Calculated properties

[PBE] chalcopyrite AgAlSe2, zinc-on-aluminum substitution (ZnAl), substituted fraction x = 1/8: unit-cell parameter a = 6.028 Å, c = 11.13 Å, average distance from the impurity site to the 4 nearest atoms = 2.469 Å, change in average atomic volume = 0.022 %
[PBE+D3(BJ)] 3R-Nb2CS2, tantalum-on-niobium substitution (TaNb), 12.5% Ta-doped: unit-cell parameter a = 3.252 Å, c = 25.00 Å, average distance from the impurity site to the 6 nearest atoms = 2.344 Å, change in average atomic volume = 0.159 %
[PBE+D3(BJ)] trigonal In3GaS4 in P3m1, No. 156, tin-on-indium substitution (SnIn) (site 3 of 3), substituted fraction x = 1/12: unit-cell parameter a = 3.810 Å, c = 16.07 Å, average distance from the impurity site to the 4 nearest atoms = 2.669 Å, change in average atomic volume = 0.792 %
[PBEsol] monoclinic HfTi3O8 in C2/m, No. 12: unit-cell parameter a = 9.270 Å, length of lattice vector b = 6.028 Å, c = 4.654 Å, lattice parameter β (conventional cell) = 90.38 °
[PBE] orthorhombic TaNb2CN2 in Immm, No. 71, hafnium-on-niobium substitution (HfNb), 25% Hf-doped: unit-cell parameter a = 3.157 Å, length of lattice vector b = 4.440 Å, c = 9.551 Å, average distance from the impurity site to the 6 nearest atoms = 2.232 Å, change in average atomic volume = 1.637 %
[PBE+D3(BJ)] trigonal Mo2SSe3 in P3m1, No. 156, bismuth-on-molybdenum substitution (BiMo) (next to 6 Se), substituted fraction x = 1/8: unit-cell parameter a = 3.302 Å, c = 12.67 Å, average distance from the impurity site to the 6 nearest atoms = 2.800 Å, change in average atomic volume = 4.495 %
[r2SCAN] hexagonal TaVN2 in P-6, No. 174: unit-cell parameter a = 5.070 Å, c = 5.663 Å
[PBEsol] trigonal In3GaN4 in P3m1, No. 156, oxygen-on-nitrogen substitution (ON) (site 2 of 4), substituted fraction x = 1/16: unit-cell parameter a = 3.449 Å, c = 11.29 Å, average distance from the impurity site to the 4 nearest atoms = 2.143 Å, change in average atomic volume = 0.482 %
[r2SCAN] orthorhombic Mg2Cd2SeTe3 in Pmmm, No. 47: unit-cell parameter a = 4.159 Å, length of lattice vector b = 5.957 Å, c = 8.413 Å
[PBEsol] Al2SiO5 in Pnnm, Zn substituting for Al (6-fold site), 1 in 8: unit-cell parameter a = 7.843 Å, length of lattice vector b = 7.964 Å, c = 5.610 Å, average distance from the impurity site to the 6 nearest atoms = 2.055 Å, change in average atomic volume = 1.636 %
[PBEsol] orthorhombic LaTiGe2 in Cmcm, No. 63: unit-cell parameter a = 4.196 Å, length of lattice vector b = 19.31 Å, c = 4.149 Å
[PBEsol] Ti2SiGe in Pmmm, Ga substituting for Si, 25% Ga: unit-cell parameter a = 3.689 Å, length of lattice vector b = 3.788 Å, c = 4.269 Å, average distance from the impurity site to the 12 nearest atoms = 2.780 Å, change in average atomic volume = 0.441 %
[PBEsol] tetragonal spinel NiCr2O4, antimony-on-nickel substitution (SbNi), substituted fraction x = 1/4: unit-cell parameter a = 5.949 Å, c = 8.237 Å, average distance from the impurity site to the 4 nearest atoms = 2.105 Å, change in average atomic volume = 5.107 %
[r2SCAN] monoclinic CaC2-II: unit-cell parameter a = 6.606 Å, length of lattice vector b = 4.173 Å, c = 7.341 Å, lattice parameter β (conventional cell) = 106.7 ° [experimental value: a = 6.6, b = 4.19, c = 7.31 Å (83 K, on the paper's own axes)]
[r2SCAN] β-KBiS2: unit-cell parameter a = 4.128 Å, c = 22.19 Å, ρ = 4.751 g/cm^3, nearest-neighbor distance averaged over all atoms = 2.939 Å, closest atom–atom distance = 2.854 Å [experimental value: a = 4.13, c = 22.095 Å (293 K, synchrotron powder diffraction)]
[PBE+D3(BJ)] hexagonal Al2B2N2AsP in P-6m2, No. 187, selenium-on-phosphorus substitution (SeP), substituted fraction x = 1/4: unit-cell parameter a = 3.216 Å, c = 12.84 Å, average distance from the impurity site to the 3 nearest atoms = 1.931 Å, change in average atomic volume = -0.584 %